Compound & Space group & System & Functional & Volume per atom [Å³/atom] & measured \\
\hline
intermetallic MgMn5Ir2 & Amm2, #38 & - & MACE-MPA-0 (machine-learned potential) & 13.5 & - \\
wurtzite CdTe & P63mc, #186 & starting prototype: wurtzite & PBE & 36.3 & CdTe (F-43m): volume = 34.01 Å³/atom (diffraction) \\
Sr2HfRuO6 & P4/mmm & at 10 GPa & MACE-MPA-0 (machine-learned potential) & 12.8 & - \\
Bi3Se4Br & C2/m, #12 & - & GFN1-xTB (tight binding) & 25.1 & - \\
gallium aluminum nitride (GaAl2N3) & C222, #21 & +3% equibiaxial strain in (100) & r2SCAN & 11.0 & - \\
BeZnSeTe & P3m1 & +3% biaxial strain in the (0001) plane & MACE-MPA-0 (machine-learned potential) & 24.4 & - \\
lithium yttrium tantalum oxide (Li4YTaO6) & C2, #5 & +0.8% [100] uniaxial strain & PBEsol & 10.2 & - \\
ordered GeS0.5Se0.5 & Pmn21, #31 & - & rev-vdW-DF2 & 22.3 & - \\
lanthanum yttrium aluminum oxide (LaYAl2O6) & R32, #155 & -1% equibiaxial strain in (0001) & revPBE & 10.8 & - \\
fluorite-type LuH2 & Fm-3m, #225 & - & PBEsol & 10.2 & volume = 10.62 Å³/atom (diffraction) \\
intermetallic Au4InSn & R3, #146 & - & PBEsol & 19.4 & - \\
Cd6S4SeTe & P3m1 & - & LDA & 26.3 & - \\
scandium oxide (Sc2O3) & P-3m1, #164 & - & LDA & 10.5 & Sc2O3 (Ia-3): volume = 11.89 Å³/atom (296 K, diffraction) \\
intermetallic KMgBi & P4/nmm, #129 & - & AM05 & 33.7 & - \\
intermetallic CoAl & R-3m, #166 & - & PBEsol & 11.9 & - \\
intermetallic TaAgAl2 & I4/mmm, #139 & - & PBE & 16.8 & - \\
bcc Fe & Im-3m & started as bcc & PBE & 11.3 & volume = 11.64 Å³/atom (10 K, diffraction) \\
In2NP & R-3m & - & PBEsol & 16.3 & - \\
KLaHfTiO6 & F-43m & - & LAK & 13.1 & - \\
intermetallic AgCuMg2 & P4/mmm, #123 & - & PBE & 17.1 & - \\
TaNbAsP & Cm & - & PBE & 16.8 & - \\
hafnium tantalum selenide (HfTaSe4) & P2/m, #10 & - & PBE+D3(BJ) & 22.4 & - \\
NiAs-type BeS & - & - & r2SCAN & 12.4 & - \\
Nb2W2As3P5 & Cm, #8 & - & PBEsol & 15.9 & - \\
intermetallic InBi & F-43m, #216 & - & LDA & 36.8 & InBi (P4/nmm): volume = 29.88 Å³/atom (diffraction) \\
TiCu & P4/nmm & - & PET-MAD-S 1.6 (machine-learned potential) & 14.1 & volume = 14.22 Å³/atom (diffraction) \\
Mo6PtAl & Pm-3 & +1.5% uniaxial strain along [111] & PBEsol & 15.1 & - \\
intermetallic CoNi2AgAl4 & P4/mmm, #123 & - & PET-OMat-S (machine-learned potential) & 13.0 & - \\
intermetallic Co2Au2In3Al3 & Pm, #6 & -1.2% equibiaxial strain in (001) & MACE-MPA-0 (machine-learned potential) & 17.7 & - \\
zinc-blende InP & F-43m, #216 & +1% equibiaxial strain in (001) & SCAN & 25.7 & unstrained InP (F-43m): volume = 25.03 Å³/atom (diffraction) \\
hafnium cobalt silicide (HfCoSi) & F-43m, #216 & - & r2SCAN & 15.8 & - \\
tin lead sulfide (SnPb3S4) & Cmmm, #65 & - & SevenNet-l3i5 (machine-learned potential) & 26.6 & - \\